DFT results

## Ag2Pd in Pnma
PBEsol results
calculated electronic band gap: 0.00 eV

## (100)-oriented AlNiNO surface in P4/nmm, 5.3-Å-thick slab
HSE06 results
remark: doubtful
conduction band minimum below the vacuum level: 3.23 eV

## Nb6Mn5Ru in Immm, (001) surface, 19.4 Å film
PBEsol results
average nearest-neighbor distance: 2.575 Å
slab thickness d between the centres of the outermost atoms: 17.36 Å
minimum nearest-neighbour distance: 2.426 Å

## NiFeTe in P-3m1, two-dimensional (2D) nanosheet, 1-layer-thick film
rVV10 results
enthalpy of formation: 0.03 eV atom⁻¹

## AlCo2Ge in Fm-3m, substitutional gallium on the aluminum site, 1 out of 8
r2SCAN results
unit cell dimension a: 5.693 Å
average distance from the dopant site to its 8 nearest neighbors: 2.461 Å
ΔV_atom/V_atom: 0.238 %

## Al2Ca3Si2 in Immm
PBEsol results
electronic DOS in a window of about ±0.2 eV centered on the Fermi energy: 0.294 states/eV per atom

## L12 CrPt3 in Pm-3m
HISS results
electronic DOS in a window of about ±0.4 eV centered on the Fermi energy: 0.835 states/eV per atom
spin polarization ratio near the Fermi energy: 43.96 %
maximum atom-resolved spin moment: 3.654 μ_B
experiment: ordered moment = 2.88 μB (for Cr, polarized neutron diffraction)

## Ni3Co3Si4 in Pmm2, substitutional gold on the nickel site (next to 2 Co, 3 Ni and 6 Si), 1 out of 12
r²SCAN+rVV10 results
remark: doubtful: it includes the strain energy of another functional's geometry
substitution energy E_sub: 1.15 eV

## Sc2CrF8 in C2/m, (110) surface, 15.3 Å film
PBEsol results
E_surf: 0.59 J/m2

## YAg2Al in Fm-3m, (110) surface, 11.9 Å film
MS0 results
calculated electronic band gap: 0.00 eV

## TiCoAl in I4mm, neutral Ti vacancy, 27-atom cell, from the pure elements
r2SCAN results
E_f: 2.29 eV

## (100)-oriented HgCd2Te3 surface in Imm2, 9.2-Å-thick slab
HSE06 results
conduction band minimum below the vacuum level: 3.80 eV

## Al6CoRuFe4 in Cmmm
PBEsol results
enthalpy of formation: -0.44 eV atom⁻¹

## SnIn5Au3 in P3m1
r2SCAN results
unit cell dimension a: 4.699 Å
c lattice constant: 11.27 Å

## GaNaSe2 in I-42d
r2SCAN results
average electron effective mass: 0.24 m₀

## Co2Se2BrCl in P-1
r²SCAN+rVV10 results
VRH shear modulus G: 21.43 GPa
Hill-averaged Young's modulus: 54.17 GPa
enthalpy of mixing ΔH_mix from the C2/m end members CoSeBr and CoSeCl: 0.816 meV/atom
Poisson's ratio ν_H in the Hill approximation: 0.264

## AlFeLa2O6 in C2/m
PBEsol results
remark: not the ground state
maximum atom-resolved spin moment: 3.879 μ_B

## Al5InP4Sb2 in P3m1, neutral antisite aluminum on the antimony sublattice (next to 1 Al and 3 In), calculated in a cell of 48 atoms
PBEsol results
electronic DOS in a window of about ±0.4 eV centered on the Fermi energy: 0.085 states/eV per atom

## SnGeC8 in Cm
PET-MAD-S 1.6 (machine-learned potential) results
enthalpy of formation: 0.97 eV atom⁻¹

## VCoPtPd in I-4m2, (100) surface, 3.7 Å film
r2SCAN results
remark: doubtful: it includes the strain energy of another functional's geometry
E_surf: 2.20 J/m2

## Zr3SSe3Te2 in P3m1, substitutional antimony on the tellurium site (site 1 of 2), 1 out of 8
r²SCAN+D3(BJ) results
substitution energy E_sub: 1.53 eV

## (0001)-oriented SnCa3 surface in P6_3/mmc, 8.3-Å-thick slab
r2SCAN results
electronic DOS in a window of about ±0.2 eV centered on the Fermi energy: 0.437 states/eV per atom

## Pb2SnS3 in Pmmn, (010) surface, 18.6 Å film
rMS-RPBEl results
ionisation energy: 4.07 eV

## ZnLaMg in P-62m
r2SCAN results
enthalpy of formation: -0.28 eV atom⁻¹